Formula; Symmetry; Theory; Result; lab value
Cr3Ir; Pm-3n; SCAN; lattice parameter a 4.666 Å; a = 4.681 Å (298 K, powder X-ray diffractometry)
RbSb; P212121; HSE06+D3; "lattice parameter a 7.027 Å; b 7.121 Å; c 12.523 Å"; a = 7.197, b = 7.315, c = 12.815 Å (diffraction, on the paper's own axes)